Computed values

crystal	space group	theory	remark	volume per atom [Å³/atom]	measured
Cs2AgBiBr6	Fm-3m	revTPSS	-	37	-
antifluorite Rb₂O	Fm-3m, no. 225	optB88-vdW	-	26	volume = 25.52 Å³/atom (diffraction)
BaCuSF	P4/nmm, no. 129	r²SCAN+D4	-	19	-
sursassite (Mn₂Al₃Si₃O₁₁(OH)₃)	-	PBE0	-	9	volume = 9.33 Å³/atom (diffraction)
D022 TiAl₃	I4/mmm, no. 139	rev-vdW-DF2	-	16	-
monazite-type SrSeO₄	-	r²SCAN+D4	-	14	volume = 14.52 Å³/atom (diffraction)
cubic Hf3N4	I-43d	BEEF-vdW	-	11	volume = 10.75 Å³/atom (diffraction)
FeSiO3	Pbca	B3LYP	-	12	volume = 10.94 Å³/atom (diffraction)
spinel Ge₃N₄	-	r²SCAN-L	-	10	-
K₂S	Fm-3m, no. 225	PET-OMat (a learned potential that was trained on PBE), at its own relaxed structure and not DFT's	-	35	volume = 33.65 Å³/atom (diffraction)
rock-salt VN	Fm-3m	PBEsol	-	8	volume = 8.82 Å³/atom (293 K, diffraction)
RbSb	P2₁2₁2₁, no. 19	rVV10	-	43	volume = 42.17 Å³/atom (diffraction)
K2CuNbS4	Fddd	rVV10	-	26	volume = 26.50 Å³/atom (diffraction)
half-Heusler ErPdSb	-	r²SCAN+D4	-	23	-
Tl₃CuNb₂Se₁₂	P2₁/c, no. 14	r²SCAN-L	-	28	volume = 26.09 Å³/atom (175 K, diffraction)
Ba2BiFeS5	Pnma	RPBE	-	29	volume = 26.52 Å³/atom (293 K, diffraction)
Bi₂MnTe₄	R-3m, no. 166	PBE+D3	D3 may have made this false	30	volume = 31.69 Å³/atom (diffraction)
Ag₅SbS₄	Cmc2₁, no. 36	rVV10	-	22	volume = 20.87 Å³/atom (diffraction)
chalcopyrite CuAlSe₂	I-42d, no. 122	AM05	-	21	volume = 21.54 Å³/atom (diffraction)
B2 YMg	Pm-3m	r²SCAN+D4	-	28	volume = 27.20 Å³/atom (diffraction)
karrooite (MgTi₂O₅)	-	PBE+D3	-	11	volume = 11.37 Å³/atom (diffraction)
K₂O₂	Cmce, no. 64	r²SCANh	-	19	volume = 19.10 Å³/atom (diffraction)
pyromorphite (Pb₅(PO₄)₃Cl)	-	r²SCAN0	-	15	volume = 15.14 Å³/atom (diffraction)
CsGeB₃O₇	Pna2₁, no. 33	revTPSS	-	14	volume = 13.69 Å³/atom (293 K, diffraction)